We ran hybrid DFT (HSE06) on a Pb substitutional on vanadium in shcherbinaite (V2O5) (1 of 8 replaced) (remark: doubtful: the cell isn't fully relaxed) and found that its calculated largest spacing between adjacent energy levels near the Fermi level is 3.220 eV, its calculated HOMO-LUMO gap is 3.220 eV, its net spin magnetisation per cell is 1 Bohr magnetons and its largest local magnetic moment (spin contribution) is 0.924 Bohr magnetons. Experiment gives undoped V2O5 (Pmmn) an optical gap of 2.31 eV (powder, diffuse reflectance).